Calculated properties

| compound | symmetry | case | lab value | functional | remark | result |
|---|---|---|---|---|---|---|
| wurtzite lithium chloride | - | (10-10) surface, t$_{film}$ = 13.6 Å | bulk LiCl (Fm-3m): band gap = 9.33 eV | DFT (r2SCAN) | - | theoretical band gap 6.46 eV |
| aluminum nitride (AlN) | - | (110) film, thickness: approx. 11 Å | - | hybrid DFT (HSE06) | - | theoretical band gap 3.85 eV |
| AlSc$_{3}$YN$_{5}$ | Imm2, no. 44 | - | - | DFT-PBEsol | doubtful: the cell and its end members may not have kept one structure | ΔH$_{mix}$ relative to YSc$_{4}$N$_{5}$ (Immm) and YAl$_{4}$N$_{5}$ (Immm) 57.76 meV atom⁻¹ |
| GaInAsSb | R3m, no. 160 | point defect $\mathrm{Sn_{Sb}}$, site fraction 1/7 | - | DFT-PBE | - | DOS near E$_{F}$ (about ±0.4 eV) 0.173 states/eV per atom |
| Zn2SeS | P-4m2 | - | - | Stillinger-Weber (force field) | - | ΔH$_{mix}$ relative to ZnS (F-43m) and ZnSe (F-43m) 10.14 meV atom⁻¹ |
| KNaTiO3 | C2/c | - | - | DFT-PBEsol | - | average volume per atom 14.2 A^3/atom |
| AlGaO$_{3}$ | R-3, no. 148 | (0001) surface, t$_{film}$ = 17.9 Å | AlGaO3 (alloy, R-3c): band gap = 6.45 eV (film, XPS energy-loss onset) | HSE06@PBE | - | theoretical minimum vertical band gap 5.298 eV |
| ordered Sn$_{0.25}$Si$_{0.25}$Ge$_{0.5}$ | P3m1, no. 156 | point defect $\mathrm{Ta_{Sn}}$ (site 3 of 3), site fraction 1/9 | - | WC | - | theoretical E$_{LUMO}$ − E$_{HOMO}$ 0.000 eV |
| MoFeGe$_{2}$ | P2$_{1}$, no. 4 | - | - | PET-OMat-S (machine-learned potential) | - | lowest optical phonon frequency at Γ (imaginary shown as negative) 97.60 cm^-1 |
| rock-salt yttrium arsenide | Fm-3m, no. 225 | (001) surface, t$_{film}$ = 14.6 Å | - | PET-OMAD-S (machine-learned potential) | - | surface energy σ 0.76 J m-2 |
| MnCoKAs$_{2}$ | I-4m2, no. 119 | (100) surface, t$_{film}$ = 7.6 Å | - | DFT (r2SCAN) | doubtful | total magnetic moment per atom 0.68 μ_B/atom |
| NiCo | Pmmn, no. 59 | (001) surface, t$_{film}$ = 12.8 Å | - | MACE-MPA-0 (machine-learned potential) | - | surface energy σ 3.20 J m-2 |
| B2 AlPd | - | (110) surface, t$_{film}$ = 8.7 Å | - | LDA (VWN) | doubtful: it includes the strain energy of another functional's geometry | surface energy σ 1.50 J m-2 |
| HfTeS$_{2}$ | - | point defect $\mathrm{Bi_{Te}}$ in a sheet, 25% Bi substitution | - | DFT-PBE | doubtful | work function 4.61 eV |
| ordered GaP$_{0.75}$As$_{0.25}$ | Amm2, no. 38 | neutral point defect $\mathrm{Ga_{P}}$ (site 1 of 2), periodic cell with 32 atoms | GaP0.75As0.25 (alloy, F-43m): band gap = 2.12 eV (300 K, indirect, single-crystal epitaxial film, optical measurement) | DFT-PBE | doubtful: the moment doesn't fit the electron count, so bands are partly filled on this k-mesh | theoretical largest energy gap near the Fermi level 0.381 eV; theoretical E$_{LUMO}$ − E$_{HOMO}$ 0.000 eV |
| orthorhombic tin(II) selenide | Pnma, no. 62 | sheet, 1L | bulk SnSe (orthorhombic layered Pmcn, Pnma): smallest direct gap = 1.05 eV (300 K, polarised white-light reflection/transmission) | HSE06@PBE | - | theoretical minimum vertical band gap 1.464 eV |
| rutile iridium dioxide | - | (110) surface, t$_{film}$ = 12.6 Å | - | DFT-PBE | - | work function 5.96 eV |
| Cu2GaAlO4 | Pnnm | (001) surface, 4.4 Å film | - | DFT-PBEsol | - | VBM depth below vacuum 4.74 eV |
| fluorite-type titanium dihydride | - | (111) surface, t$_{film}$ = 12.8 Å | - | DFT-PBEsol | - | DOS near E$_{F}$ (about ±0.2 eV) 0.711 states/eV per atom |
| 2H delafossite copper(I) aluminate | - | (11-20) surface, t$_{film}$ = 7.1 Å | - | DFT (LDA) | - | theoretical band gap 1.56 eV |
| sulphur (S) | C2, no. 5 | - | S (Fddd): Young's modulus = 19.5 GPa, Debye temperature = 188 K (with the velocities taken at room temperature, from ultrasonic velocities, on a single crystal); S (amorphous, glassy): shear modulus = 2.1 GPa (273 K), Poisson's ratio = 0.379 (273 K) | PBE+D3(BJ) | - | polycrystalline shear modulus in the Voigt-Reuss-Hill approximation 9.29 GPa; VRH-averaged elastic modulus E 23.41 GPa; VRH Poisson's ratio 0.260; polycrystalline longitudinal sound velocity 3.579 km s⁻¹; transverse wave speed c$_{T}$ in a polycrystalline solid 2.040 km s⁻¹; Debye temperature from elastic constants 234.5 K |
| Re$_{2}$Hf | P6$_{3}$/mmc, no. 194 | (10-10) surface, t$_{film}$ = 4.5 Å | - | optB88-vdW | doubtful: it includes the strain energy of another functional's geometry | surface energy σ 3.19 J m-2 |
| δ3-molybdenum mononitride | - | point defect $\mathrm{In_{Mo}}$ (site 1 of 2), site fraction 1/16 | - | DFT-PBEsol | - | unit-cell parameter a 5.728 Å; cell parameter along the c axis 5.651 Å; mean distance between the dopant and its 6 nearest neighbours 2.293 Å; volume change per atom 1.766 % |
| Al$_{3}$NiPtIr | P4mm, no. 99 | - | - | DFT (r2SCAN) | - | DOS near E$_{F}$ (about ±0.4 eV) 0.311 states/eV per atom |